Calculated properties

When Na2ZnGe2Se6 (I4/mcm) is measured, the volume is 25.62 Å³/atom (293 K, diffraction). With vdW-DF3-opt2, we obtain for Na$_2$ZnGe$_2$Se$_6$ (I4/mcm) an atomic volume of 25.7 A^3/atom.
Measurements on LiCrGe2O6 (P21/c) find a volume of 10.79 Å³/atom (295 K, diffraction). Calculations on LiCrGe$_2$O$_6$ (P2$_1$/c) with DFT (PBEsol) yield an atomic volume of 10.8 A^3/atom.
In experiments on Tl3CuNb2Se12 (P21/c), the volume is 26.09 Å³/atom (175 K, diffraction). With vdW-DF2, we obtain for Tl$_3$CuNb$_2$Se$_{12}$ (P2$_1$/c) an atomic volume of 30.8 A^3/atom.
With MS2, we obtain for L21 Ru$_2$TiSn an atomic volume of 15.1 A^3/atom.
As measured, TiO2 (P42/mnm) has a volume of 10.39 Å³/atom (300 K, diffraction). Calculations on rutile TiO2 (P42/mnm) with SCAN yield an atomic volume of 10.3 A^3/atom.
As measured, CsDyCdSe3 (Cmcm) has a volume of 31.00 Å³/atom (153 K, diffraction). With optB88-vdW, we obtain for CsDyCdSe3 (Cmcm) an atomic volume of 31.4 A^3/atom.
Measurements on Tl2Hg3S4 (C2/c) find a volume of 25.07 Å³/atom (293 K, diffraction). Calculations on Tl$_2$Hg$_3$S$_4$ (C2/c) with r2SCANh yield an atomic volume of 26.9 A^3/atom.
Experiment gives CdIn2Te4 (I-4) a volume of 34.10 Å³/atom (diffraction). Calculations on defect chalcopyrite CdIn$_2$Te$_4$ with HSE06 hybrid DFT yield an atomic volume of 36.3 A^3/atom.
Calculations on monoclinic K$_3$YF$_6$ with BLYP yield an atomic volume of 20.0 A^3/atom.
Experimentally, Rb2Cu2TiS4 (P42/mcm) has a volume of 22.95 Å³/atom (153 K, diffraction). With LAK, we obtain for Rb$_2$Cu$_2$TiS$_4$ (P4$_2$/mcm) an atomic volume of 23.8 A^3/atom.
In the lab, Cu2ZnGeSe4 (I-42m) shows a volume of 21.73 Å³/atom (diffraction). With DFT (PBE), we obtain for kesterite Cu$_2$ZnGeSe$_4$ an atomic volume of 22.6 A^3/atom.
Measurements on K2CuIn3Se6 (C2/c) find a volume of 28.88 Å³/atom (293 K, diffraction). With vdW-DF3-opt2, we obtain for K$_2$CuIn$_3$Se$_6$ (C2/c) an atomic volume of 29.2 A^3/atom.
In the lab, TiAu2 (I4/mmm) shows a volume of 16.74 Å³/atom (diffraction). Calculations on TiAu$_2$ (I4/mmm) with vdW-DF2 yield an atomic volume of 19.0 A^3/atom.
In experiments on Ru3Sn7 (Im-3m), the volume is 20.46 Å³/atom (293 K, diffraction). Calculations on Ru3Sn7 (Im-3m) with r2SCAN+rVV10 yield an atomic volume of 20.5 A^3/atom.
As measured, Cs2SnI6 (Fm-3m) has a volume of 43.67 Å³/atom (293 K, diffraction). With BEEF-vdW, we obtain for vacancy-ordered double perovskite Cs$_2$SnI$_6$ an atomic volume of 50.4 A^3/atom.
Calculations on Ru2TiGe (Fm-3m) with HSEsol yield an atomic volume of 13.3 A^3/atom.